Simulation summary

B5P2NSb2 (No. 160) was studied in DFT (PBEsol), where its mean density of states in a window of roughly ±0.2 eV centred on EF equals 0.116 states/eV per atom. In the lab, SiO2 (P42/mnm) shows an optical gap of 8.75 eV (single crystal, 290 K, optical absorption threshold). coesite (silicon(IV) oxide) was studied in DSH, where its theoretical direct band gap equals 10.31 eV. C6H8N2O2 (No. 14) (-1.2% biaxial strain in the (001) plane) was studied in optB88-vdW, where its directionally averaged hole effective mass (harmonic mean) equals 2.996 m_e. Within MACE-MPA-0 (machine-learned potential), NiVSb2 (P63/mmc) is found to have a ΔEf of -0.03 eV/atom. Within SevenNet-0 (machine-learned potential), IrNi7Ge4 (P-3m1) (remark: without LO-TO splitting) is found to have a highest-frequency Γ mode without LO–TO splitting of 257 1/cm. Fe2CoGe (F-43m) (+2% biaxial strain in the (110) plane, other dimensions held) was studied in MS-B86bl, where its theoretical band gap Eg equals 0.00 eV. ZrNbMn2 (P4/mmm) was studied in SevenNet-0 (machine-learned potential), where its elastic constant C11 equals 276.2 GPa, its elastic constant C12 equals 139.2 GPa, its elastic constant C13 equals 130.8 GPa, its elastic constant C33 equals 250.2 GPa and its elastic constant C44 equals -3.84 GPa. ordered Hg0.25Zn0.75S (No. 160) was studied in PET-OMat-S (machine-learned potential), where its elastic constant C44 equals 25.57 GPa, its polycrystalline Poisson's ratio ν (Hill average) equals 0.306, its polycrystalline P-wave velocity equals 4.460 km/s, its isotropic aggregate VS equals 2.359 km/s and its elastic Debye temperature θD equals 281.2 K. ordered MnSi0.5Ge0.5 (No. 4) (+1.6% biaxial strain in the (001) plane, other dimensions held) was studied in HSE06 hybrid DFT, where its mean density of states in a window of roughly ±0.2 eV centred on EF equals 0.310 states/eV per atom, its spin polarization P close to the Fermi level equals -19.87 % and its maximum spin magnetic moment on a single atom equals 2.917 μ_B. ZrSn2S4Se2 (No. 8) (+0.8% uniaxial strain along [010]) was studied in rev-vdW-DF2, where its strain energy equals 0.474 meV per atom and its uniaxial normal stress (compression negative) equals 0.819 GPa. Within r2SCAN meta-GGA, Au9Zn2 (C2/m) is found to have a mass density of 16.96 g/cm3, a mean NN distance of 2.809 Å, a lattice constant a of 14.58 Å, a unit-cell edge length b of 4.100 Å, a unit-cell parameter c of 6.534 Å and an angle β between the conventional lattice vectors a and c of 107.4 deg. Experiment gives unstrained TiSe2 (1T, normal state (1x1x1), P-3m1) a band gap of 0.07 eV (300 K, earlier equilibrium experiments). 1T-titanium(IV) selenide (-0.75% uniaxial strain along [1-100]) was studied in r2SCAN+D3(BJ), where its theoretical band gap Eg equals 0.00 eV. In the lab, ZnWO4 (monoclinic, P2/c) shows a formation enthalpy of -1230.9 kJ/mol (298 K). zinc tungsten oxide (ZnWO4) (No. 88) was studied in r2SCAN meta-GGA, where its ΔEf equals -2.02 eV/atom. Rh3Li2 (No. 166) was studied in MACE-MPA-0 (machine-learned potential), where its elastic constant C44 equals 1.09 GPa and its polycrystalline Poisson's ratio ν (Hill average) equals 0.389. Within rev-vdW-DF2, VSn3Se8 (No. 164) is found to have a ΔEf of -0.38 eV/atom. Within r2SCAN meta-GGA, MoCr2Ge (Ama2) (-2% biaxial strain in the (010) plane) is found to have a lattice constant a of 4.565 Å, a unit-cell edge length b of 6.769 Å, a unit-cell parameter c of 6.537 Å, a mass density of 8.963 g/cm3, a mean NN distance of 2.376 Å and a d_min(Mo–first shell) of 2.338 Å. Within r2SCAN meta-GGA, Nb3Mo3SnGe (R3) is found to have a V/N of 16.7 Å³ per atom. TiSnPtS6 (P-31c) was studied in optB88-vdW, where its electron effective mass equals 1.09 m_e. InCu2Sb (No. 123) was studied in AM05 (remark: doubtful: it includes the strain energy of another functional's geometry), where its ΔEf equals 0.23 eV/atom. La2CoAg (No. 10) was studied in r2SCAN meta-GGA, where its ΔEf equals -0.06 eV/atom. Within HSE06 hybrid DFT, ThBi (No. 221) is found to have a mean density of states in a window of roughly ±0.4 eV centred on EF of 0.753 states/eV per atom. Sc4InC2Pb (No. 187) was studied in PET-OMAD-S (machine-learned potential) (remark: without LO-TO splitting), where its highest-frequency Γ mode without LO–TO splitting equals 515 1/cm. face-centered cubic elemental tantalum was studied in spline MEAM (force field), where its ΔE relative to Cccm equals 43.47 meV per atom. Within PET-OMat-S (machine-learned potential), Gd2Ni8GaGe (No. 71) is found to have a ΔEf of -0.46 eV/atom. Within HSE06 hybrid DFT, Pb5Zn2Se2Te5 (R3m) (on the lattice of Pb5Cd2Se2Te5) is found to have a theoretical band gap Eg of 0.55 eV. Fe2Co2Pd3 (No. 160) was studied in MACE-MPA-0 (machine-learned potential), where its V/N equals 13.5 Å³ per atom. MgZnPbTiO6 (R3) (on the lattice of MgZnPbMnO6) was studied in r2SCAN+rVV10, where its directionally averaged hole effective mass (harmonic mean) equals 1.947 m_e. Within MACE-MPA-0 (machine-learned potential), MgRu2P (Cmcm) is found to have a bulk modulus of 139 GPa. SrBi3Fe3TiO12 (No. 146) was studied in BEEF-vdW, where its maximum spin magnetic moment on a single atom equals 3.960 μ_B. Within DFT (PBEsol), TiAl7 (No. 225) (+1% biaxial strain in the (001) plane) is found to have a mean density of states in a window of roughly ±0.2 eV centred on EF of 0.656 states/eV per atom, a strain energy of 1.386 meV per atom and a direction-averaged in-plane stress σip (positive for tension) of 1.416 GPa. Mn4Fe2InGa (No. 47) was studied in DFT (PBEsol), where its mass density equals 8.549 g/cm3, its mean NN distance equals 2.502 Å, its lattice constant a equals 3.428 Å, its unit-cell edge length b equals 3.877 Å, its unit-cell parameter c equals 7.543 Å and its ⟨d⟩ from the In site to its 12 NNs equals 2.663 Å. Within HSE06+D3(BJ), PtNb2S4Se2 (No. 12) is found to have a theoretical band gap Eg of 0.00 eV.